DFT results

r2SCAN+D3(BJ) gives GeC (P63/mmc) (at 1 GPa) a cell volume per atom of 15.7 Å³/atom. PBE+D3(BJ) predicts that rhombohedral bismuth triselenide (#166) (at 6 GPa) has a cell volume per atom of 25.3 Å³/atom. In experiments on Bi2Se3 (R-3m) at ambient pressure, the volume is 28.38 Å³/atom (diffraction). DFT (PBE) gives Co22B6Sb (#225) a cell volume per atom of 10.0 Å³/atom. PET-OMAD-S (machine-learned potential) gives Ba2Zr2N3F3 (#99) (-1% biaxial strain in the (001) plane) a cell volume per atom of 16.3 Å³/atom. DFT-LDA gives fcc nickel a cell volume per atom of 10.1 Å³/atom. In the lab, it shows a volume of 10.94 Å³/atom (293 K, diffraction). DFT (PBEsol) gives CdSnSi2O7 (#5) a cell volume per atom of 12.0 Å³/atom. DFT (PBEsol) gives FeCoB (#69) (+0.8% biaxial strain in the (100) plane) a cell volume per atom of 8.6 Å³/atom. DFT (PBEsol) gives CuInSn2P4 (I-4) (+2.4% uniaxial strain along [001]) a cell volume per atom of 23.2 Å³/atom. PET-OMat-S (machine-learned potential) gives cubic Laves phase CaPt2 a cell volume per atom of 19.1 Å³/atom. revPBE+D3(BJ) predicts that Ba3Ca3AlBiO2 (#115) has a cell volume per atom of 27.6 Å³/atom. DFT (r2SCAN) gives Pb2SnSeTe2 (#44) a cell volume per atom of 32.5 Å³/atom. PET-OMat-S (machine-learned potential) predicts that MnCoPtNi (#47) (+3% biaxial strain in the (001) plane) has a cell volume per atom of 12.9 Å³/atom. PET-MAD-S 1.6 (machine-learned potential) predicts that HgSrN (#131) has a cell volume per atom of 21.5 Å³/atom. DFT (PBEsol) gives Ti3Mo3Al4 (#38) a cell volume per atom of 15.5 Å³/atom. r2SCAN+D3(BJ)-ATM predicts that AsPO5 (#9) has a cell volume per atom of 13.6 Å³/atom. In the lab, AsPO5 (P212121) shows a volume of 11.14 Å³/atom (diffraction). MACE-MPA-0+D3(BJ) (machine-learned potential) gives delta-gallium(II) selenide (#186) (-0.5% uniaxial strain along [11-20]) a cell volume per atom of 24.6 Å³/atom. Experimentally, unstrained GaSe (P63mc) has a volume of 24.41 Å³/atom (diffraction). PET-OMat-S (machine-learned potential) predicts that Sc3GaN4 (#12) has a cell volume per atom of 11.2 Å³/atom. SevenNet-0 (machine-learned potential) predicts that HfZr2N3 (#164) (-1% biaxial strain in the (0001) plane) has a cell volume per atom of 12.0 Å³/atom. SevenNet-l3i5+D3(BJ) (machine-learned potential) gives Ga2TeSe (#187) (P-6m2 order with 5% unlike pairs) a cell volume per atom of 27.6 Å³/atom. DFT (PBE) gives W3Ru3AlSi2 (#189) (at 4 GPa) a cell volume per atom of 14.3 Å³/atom. DFT (PBEsol) gives CsLiTa2O6 (Fm-3m) a cell volume per atom of 13.0 Å³/atom. DFT (r2SCAN) predicts that SnSi2O6 (#5) has a cell volume per atom of 14.0 Å³/atom. GFN1-xTB (tight binding) predicts that W2Mo2Se7Te (#156) (remark: doubtful: it relaxed to a cell whose proportions differ from the given one's by over 8%) has a cell volume per atom of 19.3 Å³/atom. DFT (PBE) gives LuFe2B2 (#139) a cell volume per atom of 11.1 Å³/atom.